Simulation summary

Task: estimate the DFT-PBE result for TiZr2NbN4 (titanium zirconium niobium nitride) (space group P-6m2).
Answer: calculated energy band gap 0.00 eV

Task: estimate the PBE0@PBE result for CaC2-type strontium dicarbide (+1% uniaxial strain along [110]).
Answer: calculated energy band gap 3.69 eV

Q: What does HSE06@PBE give for ordered Ga0.5Al0.5N (space group P3m1)?
A: The calculated energy band gap is 4.20 eV.

In experiments on TiO2 (anatase, I41/amd) at ambient pressure, the band gap is 3.2 eV (bulk value).
Q: What does GW (G0W0@PBE) give for anatase titania (at 7.5 GPa)?
A: The calculated energy band gap is 3.53 eV.

Measurements on LiBaF3 (Pm-3m) at ambient pressure find a band gap of 9.8 eV.
Task: estimate the PBE0@PBE result for inverse perovskite lithium barium fluoride (at 2 GPa).
Answer: calculated energy band gap 9.72 eV

Q: What does GW (G0W0@PBE) give for SrCa2NSb (space group P4/mmm)?
A: The calculated energy band gap is 0.56 eV.

Task: estimate the PBEsol+D3 result for zinc aluminate spinel (+1.6% uniaxial strain along [001]).
Answer: calculated energy band gap 3.95 eV

Measurements on unstrained C (graphite, P63/mmc) find a band gap of 0.0 eV (0 K).
Q: What does r²SCAN+rVV10 give for graphite (carbon) (space group P63/mmc) (+0.5% biaxial strain in the (0001) plane)?
A: The calculated energy band gap is 0.00 eV.

Q: What does GW (G0W0@PBE) give for antifluorite lithium selenide?
A: The calculated energy band gap is 4.41 eV.

In experiments on AgBr (Fm-3m), the band gap is 2.5 eV (powder, UV-vis diffuse reflectance).
Task: estimate the HSEsol result for rock-salt silver(I) bromide (space group Fm-3m).
Answer: calculated energy band gap 1.86 eV

Experimentally, GeO2 (P42/mnm) has a band gap of 4.68 eV (rutile, 10 K, optical absorption).
Task: estimate the DFT-PBE result for rutile germanium oxide.
Answer: calculated energy band gap 1.21 eV

In experiments on ZnS (F-43m), the band gap is 3.68 eV (zincblende, 300 K).
Task: estimate the GW (G0W0@PBE) result for zinc-blende ZnS (space group F-43m).
Answer: calculated energy band gap 3.36 eV

Experiment gives PbF2 (CaF2 type, Fm-3m) at ambient pressure a band gap of 5.0 eV (approximate).
Task: estimate the DFT-r2SCAN result for lead difluoride (space group Fm-3m) (at 15 GPa).
Answer: calculated energy band gap 4.73 eV

Task: estimate the PBE+D3+U result for ZnSiN2 (space group R-3m) (-1% biaxial strain in the (11-20) plane).
Answer: calculated energy band gap 2.62 eV

Task: estimate the revPBE result for B11 ZrAg (space group P4/nmm).
Answer: calculated energy band gap 0.00 eV

Q: What does GW (G0W0@PBE) give for HfPtSi (hafnium platinum silicide) (space group F-43m) (+2.4% biaxial strain in the (001) plane)?
A: The calculated energy band gap is 1.39 eV.

Q: What does DFT-PBEsol give for cubic lithium sulphide (+3% biaxial strain in the (110) plane)?
A: The calculated energy band gap is 3.10 eV.

Experimentally, unstrained CdTe (zincblende, F-43m) has a band gap of 1.56 eV (300 K).
Q: What does HSE06@PBE give for cadmium telluride (+1% biaxial strain in the (001) plane)?
A: The calculated energy band gap is 1.38 eV.

Experiment gives Si (P63/mmc) a band gap of 1.2 eV (4-layer polytype, optical transmission).
Task: estimate the DFT-HSE06 result for 2H-silicon.
Answer: calculated energy band gap 0.98 eV

Q: What does DFT-PBE give for the Ti-Ir-Al compound TiIrAl2 (space group I-4m2)?
A: The calculated energy band gap is 0.00 eV.

Q: What does DFT-PBEsol give for cadmium metaarsenate (space group P-31m) (+2.25% uniaxial strain along [0001], other dimensions held)?
A: The calculated energy band gap is 2.02 eV.

Experiment gives unstrained SiC (6H, P63mc) a band gap of 2.86 eV (300 K).
Task: estimate the DFT (LDA) result for 6H-silicon carbide (space group P63mc) (-0.8% uniaxial strain along [0001]).
Answer: calculated energy band gap 1.95 eV

Q: What does r²SCAN+rVV10 give for the Zr-Ag-Zn compound ZrAg2Zn (space group Fm-3m)?
A: The calculated energy band gap is 0.00 eV.

Task: estimate the LAK result for Cu2ScGaO4 (copper scandium gallium oxide) (space group R-3m) (2 + 2 superlattice).
Answer: calculated energy band gap 1.40 eV